DFT results

Ta5B3 in Cmcm was studied in DFT-r2SCAN, where its cell volume per atom equals 13.0 A^3/atom.
YCaPTe in R3m was studied in r2SCAN+rVV10, where its cell volume per atom equals 27.1 A^3/atom.
tetragonal SiS2 (treated as non-magnetic) was studied in r2SCAN+rVV10, where its cell volume per atom equals 21.7 A^3/atom. When SiS2 (I-42d) is measured, the volume is 21.34 Å³/atom (diffraction).
NbMg in Cmme was studied in DFT-r2SCAN, where its cell volume per atom equals 19.8 A^3/atom.
Within DFT-PBEsol, W2Ta2HfB4C3 in P-6m2 is found to have a cell volume per atom of 10.0 A^3/atom.
Within r2SCAN+rVV10, TiAg5S4 in P4/mmm is found to have a cell volume per atom of 20.2 A^3/atom.
Within r2SCAN+rVV10, Cd2Hg3Te5 in P6_3mc is found to have a cell volume per atom of 34.7 A^3/atom.
Within DFT-r2SCAN, AlTa3N6 in Pnma is found to have a cell volume per atom of 11.6 A^3/atom.
Zn3Fe16Ta8Ge5 in P4/mmm was studied in DFT-r2SCAN, where its cell volume per atom equals 13.2 A^3/atom.
Within DFT-r2SCAN, Mo3N in P6_322 is found to have a cell volume per atom of 13.1 A^3/atom.
Within DFT-r2SCAN, AlLaSi2 in P-6m2 is found to have a cell volume per atom of 23.1 A^3/atom. As measured, AlLaSi2 (P-3m1) has a volume of 21.80 Å³/atom (diffraction).
Bi6Sr4O19 in I23 was studied in r2SCAN+rVV10, where its cell volume per atom equals 15.4 A^3/atom.
NiPd5 in P-6m2 was studied in DFT-r2SCAN, where its cell volume per atom equals 14.4 A^3/atom.
Within r2SCAN+rVV10, Er(OH)Se in Pnnm is found to have a cell volume per atom of 15.6 A^3/atom.
Within r2SCAN+U, MnGeBO5 in P2_1/m is found to have a cell volume per atom of 9.5 A^3/atom.
Ru3Mn4Sr12Li2O27 in P3 was studied in r2SCAN+U, where its cell volume per atom equals 13.3 A^3/atom.